Simulation summary

naumannite (Ag<sub>2</sub>Se) by r²SCAN => average volume per atom 20.1 Å3/atom; vs experiment: volume = 19.80 Å³/atom (diffraction)
tetragonal AsHf<sub>2</sub>SeSi<sub>2</sub> [P4/nmm], non-spin-polarized by r²SCAN => enthalpy of formation -0.93 eV/atom
cubic ClGa [Fm-3m] by GGA-PBE => net magnetization 0.00 μB/atom
tetragonal RhZn<sub>3</sub> [I4/mmm], non-spin-polarized by r²SCAN => enthalpy of formation -0.36 eV/atom
tetragonal Eu<sub>2</sub>Nb<sub>5</sub>O<sub>9</sub> [P4/mmm] by r²SCAN (remark: the magnetic order is undecided) => maximum on-site magnetic moment 6.80 Bohr magnetons, saturation magnetization 0.78 T, absolute DOS spin polarization at E<sub>F</sub> 12 %, FM stabilisation energy against the most favourable competing order 2 meV per magnetic atom
rhombohedral Cl<sub>6</sub>W [R-3] by r2SCAN+D4 => average volume per atom 26.0 Å3/atom; vs experiment: volume = 25.50 Å³/atom (diffraction)
trigonal Mg<sub>2</sub>NbNi<sub>3</sub>Sb<sub>3</sub> [P3m1] by GGA-PBE => density 6.79 g/cm³, cohesion energy 3.97 eV/atom, density of states at the Fermi energy 0.52 per eV per atom
Mn2TiIrO6 [R3] by r2SCAN+U => density 6.76 g/cm³, ΔE vs. competing phases 96 meV atom⁻¹, density of states at the Fermi energy 0.31 per eV per atom
trigonal BrCl<sub>4</sub>CsTl<sub>4</sub> [P-3m1] by r²SCAN => average volume per atom 35.7 Å3/atom
triclinic ClPtTe [P-1] by r2SCAN+D4 => density 7.63 g/cm³, ΔE vs. competing phases 209 meV atom⁻¹
orthorhombic Cs<sub>2</sub>GaLi<sub>3</sub>O<sub>4</sub> [Ibam] by r²SCAN => net magnetization 0.00 μB/atom
cubic InPt<sub>4</sub>U [F-43m] by GGA-PBE => maximum on-site magnetic moment 1.91 Bohr magnetons, saturation magnetization 0.00 T, absolute DOS spin polarization at E<sub>F</sub> 0.0 %, FM stabilisation energy against the most favourable competing order -21 meV per magnetic atom
NbBS [P-3m1] by r2SCAN+rVV10 => average volume per atom 14.1 Å3/atom
orthorhombic Cl<sub>4</sub>Li<sub>2</sub>Mn [Cmmm] by r2SCAN+U+rVV10 => density 2.58 g/cm³, ΔE vs. competing phases 1 meV atom⁻¹
rhombohedral AuBi<sub>2</sub>I [R-3m], non-spin-polarized by r²SCAN => enthalpy of formation -0.17 eV/atom
tetragonal Cu<sub>3</sub>Ti<sub>2</sub> [P4/nmm] by GGA-PBE => net magnetization 0.00 μB/atom